Crystal; Space group; Case; observed; Functional; Average volume per atom [A^3/atom]
BeSiC; Cmcm, #63; -; -; r2SCAN; 10.0
Li2SrSnO4; I-42m; -; -; r2SCAN; 12.7
SrPd2AuSb; P4/nmm, #129; -; -; PBE; 22.9
MnNi3C; Pm-3m, #221; -; -; PBE; 10.9
IBr; Cmcm; -; -; r2SCAN+rVV10; 36.5
lutetium oxyiodide; R-3m, #166; -; LuOI (P4/nmm): volume 22.80 Å³/atom (293 K, diffraction); r2SCAN+rVV10; 22.2
potassium diselenide; P-62m, #189; -; -; HSEsol; 33.0
U(PO4)Cl; Cmcm, #63; -; -; r2SCAN+U; 15.6
Zn3TaO3F5; Pmm2, #25; -; -; r2SCAN; 11.5
Cs2MnAuF8; P-1, #2; -; -; r2SCAN+U+rVV10; 17.6
La2CuBr; R-3m, #166; spin-restricted; -; r2SCAN; 29.4
Ta3V2B2; Cmmm, #65; -; -; r2SCAN; 12.9
SrLaNbVO6; Pc, #7; -; -; r2SCAN; 12.7
Na5Fe2OsO8; P-1, #2; -; -; r2SCAN; 10.9
selenium; C2/c, #15; -; Se (P21/c): volume 30.13 Å³/atom (diffraction); PBE; 28.0
pyrite-type nickel(II) fluoride; -; -; NiF2 (P42/mnm): volume 11.12 Å³/atom (diffraction); r2SCAN+U; 10.2
LiRhGeO4; Imma, #74; -; -; r2SCAN; 10.4
Cs3BiF6; P21/c, #14; -; -; PBE; 26.0
NaFeGeO4; Pc; -; -; r2SCAN+U; 15.1
MgAuF7; Imma, #74; -; -; r2SCAN; 14.7
NaTaWO6; I4/mmm; -; -; r2SCAN; 12.9
ScSI; P3m1, #156; -; -; PBE; 31.7
PbNi2F6; P-31m, #162; -; -; r2SCAN+U; 14.2
CdCl2-type nickel dioxide; -; -; -; r2SCAN; 10.3
KLi3Te2; P4/nmm, #129; -; -; r2SCAN; 26.5
CsCoTiO4; Pmmn, #59; -; -; r2SCAN+rVV10; 14.3
Ba2Cd3Al; Cm, #8; -; -; r2SCAN+rVV10; 30.2
CsFe2F7; Cmmm, #65; -; -; r2SCAN+U; 15.5
BaMgSn; P4/nmm, #129; -; -; r2SCANh; 33.2
caesium hexafluorotitanate; P-3m1, #164; -; volume 18.59 Å³/atom (295 K, diffraction); HSE06; 19.4
K12Fe24O41; Cm, #8; -; -; r2SCAN+U; 12.7
WMoNi2P4; Pmmn, #59; -; -; r2SCAN; 13.4